* KTlMg2F6 (Fm-3m): DFT-HSE06 calculated direct gap E_g^dir 6.43 eV, density 5.03 g/cm³, E_hull (compound itself excluded from the hull) 11 meV/atom
* rhombohedral GeSe (R3m): DFT-HSE06 calculated direct gap E_g^dir 0.70 eV [expt.: GeSe (Pnma): smallest direct gap = 1.15 eV (single crystal, room-temperature absorption)]
* ordered Mg0.75Zn0.25Se (Pm-3m): HSEsol calculated direct gap E_g^dir 0.30 eV, density 4.81 g/cm³, E_hull (compound itself excluded from the hull) 84 meV/atom
* Ca7Fe2O10 (R-3m): DFT-r2SCAN calculated direct gap E_g^dir 1.37 eV